* TiSb2Rh9 (space group P-3m1): r²SCAN+SOC electronic density of states near the Fermi level (within about 0.4 eV) 0.675 states/eV per atom
* Al2PAs (space group R-3m): PBEsol (remark: without LO-TO splitting) highest Γ-point phonon frequency 348 cm-1
* Ti5Cu3 (space group P4/mmm): MACE-MPA-0 (machine-learned potential) enthalpy of formation -0.10 eV atom⁻¹
* CaScPO (space group Pmma): SG4 volume 19.3 Å^3/atom
* Cs3RbAu2P2 (space group Pm): r2SCAN (remark: without LO-TO splitting) highest Γ-point phonon frequency 295 cm-1
* CaYSe2 (space group R-3m): SevenNet-l3i5 (machine-learned potential) C44 38.50 GPa, Voigt-Reuss-Hill Poisson ratio ν_VRH 0.305, polycrystalline P-wave velocity 4.326 km s⁻¹, vt (polycrystal) 2.291 km s⁻¹, elastic-constant Debye temperature TD 260.4 K
* TlRbSe (space group F-43m): r2SCAN enthalpy of formation -0.79 eV atom⁻¹
* CaOsRuO6 (space group P312): r2SCAN (remark: doubtful) CBM effective mass 3.08 m_0
* Sc3Pb (space group P63/mmc): HSE06 calculated energy gap 0.00 eV
* Nb2TiMo4 (space group R3m): HSE06 (remark: doubtful: it includes the strain energy of another functional's geometry) enthalpy of formation -0.08 eV atom⁻¹
* Cu2In2SSe3 (space group C2): HISS+SOC CBM effective mass 0.13 m_0
* B20 RuGe: TM calculated energy gap 0.18 eV [measured: band gap 0.15 eV (B20 cubic, ceramic, electrical resistivity)]
* Sc2SbS (space group C2/m): PET-MAD-S 1.6 (machine-learned potential) volume 21.2 Å^3/atom
* CaPdAlSi2 (space group I-4m2): SevenNet-0 (machine-learned potential) enthalpy of formation -0.61 eV atom⁻¹
* PtPd2Ga (space group P4/mmm): r2SCAN density 13.45 g/cc, average nearest-neighbor distance 2.740 Å, length of lattice vector a 3.876 Å, c-axis lattice parameter 3.926 Å, mean bond length between the Ga site and its 12 nearest neighbours 2.752 Å
* PbGe3Te8 (space group P422): r²SCAN+SOC (remark: doubtful: it includes the strain energy of another functional's geometry) enthalpy of mixing ΔH_mix from the I4/mcm end members PbTe2 and GeTe2 8.036 meV per atom
* Ta4SbC2As (space group P-6m2): rev-vdW-DF2 enthalpy of formation -0.49 eV atom⁻¹
* La4CoIr3Ge4 (space group I-42m): HSE06 enthalpy of formation -0.90 eV atom⁻¹
* Mg4Rh3Ir (space group R-3m): HSEsol calculated energy gap 0.00 eV
* bismuth selenide bromide (space group P63mc), under biaxial strain of +0.75% in the (0001) plane: HSE06+D3 lowest zone-centre optic mode frequency (negative when imaginary) 14.72 cm-1
* LaMoN2 (space group P4/mmm): HSE06 (remark: doubtful: it includes the strain energy of another functional's geometry) enthalpy of formation -0.99 eV atom⁻¹
* Na6OTe2 (space group P-3m1): SOGGA11-X calculated energy gap 3.86 eV
* Au2Ag2Al (space group I4/mmm): LDA (VWN) electronic density of states near the Fermi level (within about 0.2 eV) 0.265 states/eV per atom
* LiZn2ScSe4 (space group I-42m), under an applied pressure of 0.5 GPa: PBEsol0 volume 23.5 Å^3/atom